Formula; Symmetry; Case; Functional; Remark; Result; expt.
L12 Pb3La; Pm-3m; -; PET-OMAD-S (machine-learned potential); -; ΔEf -0.37 eV/atom; formation enthalpy = -49.18 kcal/mol (AuCu3 type, 298 K, DTA)
IrGe; -; (001) film, about 9 Å thick, with Pb for the outermost Ge; PBEsol; -; average DOS within approximately ±0.2 eV of the Fermi level 0.585 states/eV per atom; -
Sn2GeSiO8; P2/m; neutral vacant tin site, supercell of 48 atoms; r²SCAN; -; "computed widest DOS gap near the Fermi level EF 1.879 eV; computed E_LUMO − E_HOMO 0.000 eV"; -
Cd3Mg3SeS5; P31m; -; PBE; -; ΔEf -1.01 eV/atom; -
ordered Hf0.25Ti0.75S2; Cmmm; -; WC; -; mean atomic volume 19.8 Å³/atom; -
Pb2Mg; P-6m2; bismuth substituting for lead (next to 6 Mg and 6 Pb), 1 in every 16 substituted; r²SCAN; doubtful: it includes the strain energy of another functional's geometry; substitution energy 0.10 eV; -
ordered ZnS0.5Se0.5; P3m1; neutral oxygen in an interstitial position, pure-element reservoirs, 36-atom supercell; PBE; -; formation energy 0.11 eV; -
Ga2CaP2; P6_3/mmc; -; HSEsol; -; computed energy gap 0.64 eV; -
B2 RhMn; -; (110) surface, t_film = 8.5 Å; PET-OMat-S (machine-learned potential); -; E_surf 1.94 J/m^2; -
PbGeCSi; P3m1; arsenic substituting for silicon (4-fold site), 12.5% As doping, -2.4% biaxial strain in the (0001) plane; PBEsol; -; computed E_LUMO − E_HOMO 0.000 eV; -
Cu2La; P6/mmm; (11-20) surface, t_film = 10.7 Å; PBEsol; -; "mean nearest-neighbor separation 2.630 Å; slab thickness between the outermost nuclei 8.423 Å; separation of the closest pair of atoms 2.420 Å"; -
MgZnO2; R3m; -; SevenNet-l3i5 (machine-learned potential); -; mean atomic volume 12.3 Å³/atom; -
CdZnW2O8; P2; -; HSE06@PBE; -; "computed widest DOS gap near the Fermi level EF 4.642 eV; computed E_LUMO − E_HOMO 4.642 eV"; -
Ti7CN6; R-3m; -; MACE-MPA-0 (machine-learned potential); -; ΔEf -1.66 eV/atom; -
TiHf2S6; C2/m; -; r2SCAN+D3(BJ); -; average interlayer distance d 5.803 Å; -
lead sulfide; I4/mmm; with +2.25% equibiaxial strain applied parallel to (001); PBE; -; "lattice constant a 4.338 Å; unit-cell parameter c 5.969 Å"; -
Zr2N; P42/mnm; O substituting for N, 1 in 8; MACE-MPA-0 (machine-learned potential); -; substitution energy -1.59 eV; -
HgMnRbCsF6; F-43m; -; PBEsol; -; mean atomic volume 19.8 Å³/atom; -
AlIn5As6; P1; tin substituting for indium (site 2 of 5), 1 in every 10 substituted; r²SCAN; -; "lattice constant a 4.294 Å; b-axis length 7.420 Å; unit-cell parameter c 11.32 Å; mean dopant–neighbour distance over the 4 closest atoms 2.653 Å; per-atom volume change ΔV/V0 1.429 %"; -
SnSb2Te4; R-3m; -; rev-vdW-DF2; doubtful: the gap is so narrow that the bands may be crossed or inverted; computed energy gap 0.06 eV; -
ordered Na0.25Li0.75H; Pm-3m; -; r2SCAN+D4; -; bulk modulus 32 GPa; -
BeMg3O4; Cm; -; PBE; -; "mass density 2.803 g/cm³; mean nearest-neighbor separation 1.821 Å; lattice constant a 11.18 Å; b-axis length 3.206 Å; unit-cell parameter c 5.500 Å; interaxial angle β in the conventional cell 118.7 degrees"; -
Cd2Y2RbCsN4; P222; -; PBEsol; -; "mass density 4.571 g/cm³; mean nearest-neighbor separation 2.485 Å; lattice constant a 5.905 Å; b-axis length 6.142 Å; unit-cell parameter c 6.783 Å; mean nearest-neighbour (NN) distance of rubidium for a coordination number of 6 3.339 Å"; -
zirconium diselenide; Pca2_1; (100) surface, t_film = 10.0 Å; PBE; doubtful: it includes the strain energy of another functional's geometry; E_surf 0.72 J/m^2; -
cupric oxide; P4_2/mmc; (101) surface, t_film = 7.7 Å; PBE+U; -; average DOS within approximately ±0.2 eV of the Fermi level 0.635 states/eV per atom; -
AlInGa2S6; R3; -; PBE; doubtful: it includes the strain energy of another functional's geometry; mixing energy relative to InGaS3 and AlGaS3 in the R3c structure 1.661 meV atom⁻¹; -
Ta2Nb3CN4; I4/mmm; -; PET-OMat-S (machine-learned potential); -; ΔEf -0.88 eV/atom; -
CuZrSiAs; P4/nmm; -; PBE; doubtful: it includes the strain energy of another functional's geometry; ΔEf -0.62 eV/atom; -
ordered In0.5Al0.5P; Cm; (010) surface, t_film = 8.0 Å; MACE-MPA-0 (machine-learned potential); -; E_surf 0.62 J/m^2; -
Mg3Sr3N4; P2/m; neutral hydrogen in an interstitial position, pure-element reservoirs, 30-atom supercell; PET-OMat-S (machine-learned potential); -; formation energy -0.75 eV; -
Y2TeO6; R-3; -; MACE-MPA-0 (machine-learned potential); -; mean atomic volume 17.7 Å³/atom; Y2TeO6 (P212121): volume = 13.08 Å³/atom (293 K, diffraction)
Al5GaN6; P31m; -; PBEsol; -; mean atomic volume 10.6 Å³/atom; -